When strontium orthoplumbate (Sr2PbO4) (I4/mmm) is calculated with SevenNet-l3i5 (machine-learned potential), the volume per atom is 16.8 A^3/atom. As measured, Sr2PbO4 (Pbam) has a volume of 15.47 Å³/atom (diffraction).
When CuAg (P6_3/mmc) is calculated with MS2, the volume per atom is 16.1 A^3/atom.
We ran LAK on RuTa (P4/nmm) and found that its volume per atom is 16.7 A^3/atom. As measured, RuTa (P4/mmm) has a volume of 15.79 Å³/atom (diffraction).
When ZnNbTi2 (Cmmm) is calculated with DFT-PBEsol, the volume per atom is 15.9 A^3/atom.
When ordered Rb1.25Li0.75O (P-43m) is calculated with DFT-HSE06, the volume per atom is 20.7 A^3/atom.
When AuCuZr8Hf2 (I4/mmm) is calculated with r2SCAN+SOC, the volume per atom is 21.6 A^3/atom.
When ZrTiIr (Imma) is calculated with DFT-r2SCAN, the volume per atom is 17.5 A^3/atom.
When TiHfN (P3m1) is calculated with PET-OMat-S (machine-learned potential), the volume per atom is 14.1 A^3/atom.
We ran DFT-HSE06 on Zn4BeS3Te2 (R3m) (under biaxial strain of -2% in the (10-10) plane) and found that its volume per atom is 21.9 A^3/atom.
When Ti2CAs (R3m) is calculated with DFT-r2SCAN, the volume per atom is 13.3 A^3/atom.
We ran DFT-r2SCAN on PbS2 (Pnnm) and found that its volume per atom is 28.1 A^3/atom.
We ran DFT-HSE06 on In2Te (C2/m) (under biaxial strain of -4.5% in the (001) plane) and found that its volume per atom is 31.2 A^3/atom.
When Al10TaW (P312) is calculated with HISS, the volume per atom is 15.4 A^3/atom.
When ZnCdMg2Se4 (Cm) is calculated with DFT-PBEsol, the volume per atom is 25.7 A^3/atom.
When CrZrHfN3 (C2) is calculated with DFT-PBEsol, the volume per atom is 10.7 A^3/atom.
When CoCr3Nb2 (R-3m) is calculated with MACE-MPA-0 (machine-learned potential), the volume per atom is 13.7 A^3/atom.
We ran DFT (LDA) on rock-salt InN (Fm-3m) (+0.5% uniaxial strain along [111]) and found that its volume per atom is 12.4 A^3/atom. Experimentally, unstrained InN (P63mc) has a volume of 15.39 Å³/atom (diffraction).
We ran DFT-PBEsol on InZr2C (R-3m) and found that its volume per atom is 17.9 A^3/atom.
We ran BEEF-vdW on AuCaAs (Cmc2_1) and found that its volume per atom is 23.6 A^3/atom.
We ran DFT (LDA) on B2 NiAl (Pm-3m) and found that its volume per atom is 11.4 A^3/atom. Experimentally, it has a volume of 11.96 Å³/atom (diffraction).
When RuGa2 (Fddd) is calculated with DFT-r2SCAN, the volume per atom is 14.0 A^3/atom.
We ran DFT-HSE06 on Cu2Pd3Mg (P-3m1) and found that its volume per atom is 14.1 A^3/atom.
We ran DFT-PBEsol on AgCo2Zr2 (Immm) (under biaxial strain of +1.5% in the (001) plane) and found that its volume per atom is 16.2 A^3/atom.
When ordered GaTe0.5S0.5 (R3m) (pressure: 4 GPa) is calculated with PET-OMat-S+D3(BJ) (machine-learned potential), the volume per atom is 23.3 A^3/atom.